Computed values

crystal	symmetry	system	theory	result	experiment
silver niobium chloride (AgNbCl$_6$)	No. 148	-	HSE06	calculated least direct gap 2.48 eV	-
NaLi$_2$AsO$_4$	No. 121	-	DD-r²SCANH with spin-orbit coupling	calculated band gap 8.55 eV	-
(SBr$_2$)(POBr$_3$)	No. 11	-	r²SCAN+D4	energy of formation -0.48 eV per atom	-
monoclinic chlorate of potash	-	-	vdW-DF-cx	calculated band gap 5.43 eV	band gap 8.0 eV (reflection and photoemission yield spectra)
cesium hexafluorozirconate (Cs$_2$ZrF$_6$)	No. 225	-	r2SCAN	calculated band gap 7.89 eV	-
strontium lutetium tantalum oxide (Sr$_2$LuTaO$_6$)	No. 12	-	HSE06	net moment 0.00 μB per atom	-
aluminum vanadium sulfide (Al$_2$VS$_4$)	No. 156	-	r2SCAN	largest atomic moment 2.33 μB; magnetisation 0.00 T; size of the spin polarisation at Fermi level 0.0 %; lead of parallel spins over the best other order -134 meV per magnetic atom	-
sodium antimonate (NaSbO$_3$)	No. 227	-	PBEsol	energy of formation -1.62 eV per atom	-
sodium chromium oxide (Na$_3$CrO$_4$)	No. 121	j: 0.2, double counting: following, kelvin: 600	PBEsol+DMFT at 600 K with J = 0.2 eV, paramagnetic	paramagnet's gap by DMFT 0.0 eV; paramagnet's largest lasting local moment along one axis by DMFT 0.8 μB; largest instantaneous local moment along one axis by DMFT 1.62 μB	-
fluorite-type iron(II) fluoride	-	-	PBE	net moment 0.00 μB per atom	FeF2 (amorphous): saturation moment per atom 1.3 μB (film, approximate; saturated at high field, below 21 K, magnetization)
CaMnF6	R-3	-	r²SCAN+U	calculated band gap once filled with Li 1.79 eV	-
dolomite-type SrSn(BO3)2	R-3	-	HSE06	calculated band gap 5.77 eV	-